Simulation summary

r²SCAN+rVV10 predicts that Ti3Si3C5 (Cm) has an average DOS within approximately ±0.4 eV of the Fermi level of 0.220 states/eV per atom.
LDA gives Li2ScYS4 (#12) (in the Li2ScBiS4 lattice) a hole effective mass (harmonic mean over directions) of 0.916 m₀.
SevenNet-0 (machine-learned potential) gives SrPbO3 (#74) a volume of 15.5 Å3/atom. Measurements on SrPbO3 (Pnma) find a volume of 14.54 Å³/atom (diffraction).
PET-OMat-S (machine-learned potential) gives Fe2Co3Ni2 (#107) (+1.2% strain applied along the [110] axis) a volume of 11.1 Å3/atom.
GW (G₀W₀@PBE) gives ZrS2 (#164) (biaxially strained by -0.75% in the (0001) plane) a calculated smallest valence-to-conduction band gap at the same k-point of 2.352 eV.
HSE06 gives Hf2ZrSSe5 (#156) (biaxially strained by -0.8% in the (0001) plane) a calculated smallest valence-to-conduction band gap at the same k-point of 1.625 eV.
PBEsol predicts that ilmenite-type MgGeO3 has an incompressibility of 176 GPa. As measured, it has a bulk modulus of 180 GPa (single crystal, high-pressure single-crystal X-ray diffraction).
r²SCAN gives In4P2AsSb (#160) (remark: without LO-TO splitting) a maximum zone-center phonon frequency (no LO-TO splitting) of 319 cm⁻¹.
PBE+D3(BJ) predicts that TiSn3Se8 (#164) (-2% strain applied along the [1-100] axis) has a lattice parameter along the a axis of 3.714 Å, a c-axis length of 24.07 Å, a density of 5.909 g/cm³, a mean distance to the closest neighbouring atom of 2.665 Å, a shortest center-to-vertex distance in the Ti coordination polyhedron of 2.585 Å and a longest Ti–neighbour distance in the first coordination sphere of 2.606 Å.
LDA predicts that HfZrVN3 (#156) (remark: doubtful) has an average DOS within approximately ±0.4 eV of the Fermi level of 0.570 states/eV per atom.
SevenNet-l3i5 (machine-learned potential) gives TiCu (#166) an enthalpy of formation of 0.15 eV/atom. In the lab, TiCu (P4/nmm) shows a formation enthalpy of -22.25 kJ/mol, or -0.1153 eV/atom (calorimetry).
PBEsol gives CeB3C3 (#160) (biaxially strained by +1.5% in the (0001) plane) a strain along the (0001) plane normal of -1.644 %.
PBEsol gives GaAlAs2 (R3m) (-1.6% biaxial strain in the (0001) plane) an E_strain of 6.146 meV per atom and a mean biaxial stress (tension positive) of -2.687 GPa.
rSCAN gives TiGeSi2O8 (#71) (biaxially strained by -2% in the (100) plane) a hole effective mass (harmonic mean over directions) of 1.360 m₀ and an E_strain of 10.86 meV per atom.
PBEsol gives CdZnSnO4 (Imma) (-3% uniaxial strain along [100]) a volume of 12.7 Å3/atom.
SevenNet-0 (machine-learned potential) predicts that TiNb3Ru4 (#123) has a volume of 15.8 Å3/atom.
PET-OMat-S (machine-learned potential) gives NbZrSi2O8 (#119) (+1.2% strain applied along the [001] axis) a volume of 11.1 Å3/atom.
r²SCAN gives PtRuNi2Si4 (#6) an average DOS within approximately ±0.2 eV of the Fermi level of 0.269 states/eV per atom.
PBEsol predicts that MnZn3 (#221) (remark: not the ground state) has a second-order elastic constant C12 of 77.53 GPa, a second-order elastic constant C44 of 80.81 GPa, a highest spin magnetic moment among all atomic sites of 2.630 Bohr magnetons, a VRH Poisson's ratio of 0.257, an isotropic aggregate VP of 4.782 km s⁻¹ and a shear sound speed (polycrystalline) of 2.736 km s⁻¹. Measurements on MnZn3 (α) find an ordered moment of 2.5 μB (for Mn, neutron diffraction).
r²SCAN predicts that Ge2SbGaTe5 (#156) (P3m1-ordered, unlike-pair fraction 10%) has an average DOS within approximately ±0.4 eV of the Fermi level of 0.310 states/eV per atom.
PBE gives K2CdSe2O6 (#166) a lowest optical phonon frequency at Γ (imaginary shown as negative) of -51.45 cm⁻¹, an orientationally averaged electronic relative permittivity εr,∞ of 3.151, a directionally averaged long-wavelength refractive index of 1.775 and a birefringence (ne − no) of -0.216.
SevenNet-0 (machine-learned potential) predicts that MgZnO2 (#156) (biaxially strained by +1.5% in the (0001) plane) has an E_strain of 3.382 meV per atom and a mean biaxial stress (tension positive) of 2.874 GPa.
PBEsol gives TaP (#109) ([100], [001] shear strain component = +3.38%) a lowest optical phonon frequency at Γ (imaginary shown as negative) of 143.7 cm⁻¹.
EAM (force field) predicts that PtNi3 (#65) has a volume of 11.5 Å3/atom.
r²SCAN predicts that L12 TiPt3 (biaxially strained by +1% in the (110) plane) has a Fermi-surface average of vF of 2.957 10⁵ m/s.
GFN1-xTB (tight binding) predicts that bromargyrite (AgBr) has a hole effective mass (harmonic mean over directions) of 0.695 m₀, a Voigt–Reuss–Hill shear modulus of 10.83 GPa, an E_VRH of 30.49 GPa, a second-order elastic constant C11 of 85.38 GPa and a second-order elastic constant C12 of 39.50 GPa. Experiment gives it a hole mass of 0.79 m_e (single crystal, polaron mass; one of two values from band anisotropy, cyclotron resonance), a shear modulus of 8.78 GPa (rock salt, single crystal, 300 K, Hill average of measured single-crystal constants, ultrasonic pulse), a Young's modulus of 24.7 GPa, a C11 of 56.2 GPa (rock salt, single crystal) and a C12 of 33.8 GPa (single crystal, 293 K, ultrasonic).
r²SCAN predicts that WMoN2 (Pnnm) (remark: doubtful: the cells may differ in a second way, such as a distortion that only some of them made, so their differences needn't come from the stated change) has a volume of 10.0 Å3/atom.
PBE predicts that Ga5AlN6 (#8) (external pressure of 7.5 GPa) has a longest Ga–neighbour distance in the first coordination sphere of 1.962 Å and a change in cell volume of -3.858 %.
GFN1-xTB (tight binding) gives Bi5SbSe4Te5 (#8) (biaxially strained by +1.2% in the (001) plane) an E_strain of 1.540 meV per atom and a mean biaxial stress (tension positive) of 0.727 GPa.
HSE06@PBE predicts that orthorhombic ZnGeN2 (Pna21) (+1.2% biaxial strain in the (010) plane) has a calculated band gap Eg of 2.86 eV. As measured, ZnGeN2 (Pna21) has a band gap of 3.4 eV (vapor-liquid-solid grown, photoluminescence).
PBE predicts that KAgBr2 (#164) (external pressure of 1 GPa) has a calculated band gap Eg of 2.31 eV.
r²SCAN gives Zn2GaIn3O8 (#166) a volume of 12.2 Å3/atom.